Simulation summary

PET-MAD-S 1.6 (machine-learned potential) gives GeSnO4 (space group P21/c) (-0.8% biaxial strain in the (001) plane) a volume of 11 Å³ per atom.

DFT (PBE) predicts that SrRu2As2 (space group I4/mmm, tetragonal) has a volume of 20 Å³ per atom.

DFT (PBE) predicts that rock-salt InN (space group Fm-3m) (started as Pmmn) has a volume of 13 Å³ per atom. As measured, InN (P63mc) has a volume of 15.39 Å³/atom (diffraction).

PBE+D3(BJ) gives Hf3ZrSe3STe4 (space group Cm) (-0.8% uniaxial strain along [010]) a volume of 26 Å³ per atom.

DFT (PBEsol) predicts that NiAs-type NiBi has a volume of 19 Å³ per atom.

r2SCAN meta-GGA gives Al2SbBi (space group R3m, rhombohedral) a volume of 31 Å³ per atom.

DFT (PBEsol) gives InVCGe (space group R3m) a volume of 19 Å³ per atom.

PET-OMat-S+D3(BJ) (machine-learned potential) gives Ga2SeS (space group P-6m2, hexagonal) (ε_biax = -1% in the (0001) plane) a volume of 23 Å³ per atom.

DFT-LDA gives GaAlO3 (space group R32, rhombohedral) (ε_biax = +1.5% in the (0001) plane) a volume of 9 Å³ per atom.

SevenNet-0+D3(BJ) (machine-learned potential) predicts that cubic perovskite YAlO3 (at 15 GPa) has a volume of 9 Å³ per atom. When YAlO3 (P63/mmc) at ambient pressure is measured, the volume is 12.34 Å³/atom (diffraction).

DFT-LDA predicts that Cu2AsCl (space group P-6m2, hexagonal) (at 8 GPa) has a volume of 17 Å³ per atom.

DFT (PBE) gives Hg2SSe (space group R-3m, rhombohedral) a volume of 23 Å³ per atom.

MACE-MPA-0+D3(BJ) (machine-learned potential) predicts that HfZrO4 (space group P21/m) has a volume of 11 Å³ per atom.

DFT (PBE) gives Hf2TiC3 (space group P-3m1, trigonal) (ε_biax = +0.75% in the (0001) plane) a volume of 12 Å³ per atom.

SevenNet-0 (machine-learned potential) predicts that HfNb2V3N6 (space group P3m1, trigonal) has a volume of 10 Å³ per atom.

PBE+D3 gives MgZnO2 (space group Cmmm, orthorhombic) (ε_biax = +0.8% in the (001) plane) a volume of 13 Å³ per atom.